tetragonal Nd10OSe14 (space group I41/acd, No. 142)
functional: DFT-HSE06
lattice parameter along the a axis: 15.683 Å
c: 20.745 Å
measured: a = 15.598, c = 20.629 Å (293 K, diffraction)

perovskite BaZrS3 (space group Pnma), on the r2SCAN+rVV10 structure
functional: DFT-r2SCAN
remark: of the electrons alone, at long wavelengths
refractive index: 2.87
n_max − n_min: 0.0229

NaLuS2 (space group R-3m)
functional: vdW-DF2
atomic volume: 22.9 Å³ per atom
measured: volume 21.69 Å³/atom (300 K, diffraction)

orthorhombic InYBa2Te5 (space group Cmc21, No. 36)
functional: HSEsol
formation enthalpy: -1.53 eV/atom

orthorhombic Ru2Si3
functional: DFT-PBEsol
calculated band-gap energy: 0.54 eV
measured: band gap 0.84 eV (single crystal, photothermal deflection spectroscopy)

monoclinic WO3 (space group P21/c, No. 14)
functional: vdW-DF-cx
lattice parameter along the a axis: 7.463 Å
lattice constant b: 7.395 Å
c: 10.499 Å
β: 133.81 degrees
measured: a = 7.297, b = 7.528, c = 7.68 Å (monoclinic, powder, P21/n setting, XRD Rietveld refinement, on the paper's own axes)

tetragonal SnTiRh2 (space group I4/mmm, No. 139)
functional: revPBE+D3
formation enthalpy: -0.81 eV/atom

Y2Mo4O15 (space group P21/c), on the r2SCAN structure
functional: DFT-HSE06
calculated band-gap energy: 4.80 eV
measured: optical gap 3.5 eV (roughly, from a Tauc plot for an indirect gap, at an unstated temperature, by diffuse reflectance, on a powder)

γ-CuBr (space group F-43m)
functional: PET-MAD, Reuss's bound at 300 K, on a structure that the potential relaxed and DFT didn't
compression modulus: 50 GPa
measured: bulk modulus 36.6 GPa (powder, high-pressure neutron diffraction)

tetragonal InNaTe2 (space group I4/mcm, No. 140)
functional: HSE06+D3
lattice parameter along the a axis: 8.039 Å
c: 7.059 Å
measured: a = 8.33, c = 7.27 Å

hcp Co
functional: revPBE
atomic volume: 11.1 Å³ per atom
measured: volume 11.07 Å³/atom (diffraction)

wurtzite ZnO (space group P63mc, No. 186)
functional: PBE0
calculated band-gap energy: 3.19 eV
measured: band gap 3.2 eV (bulk)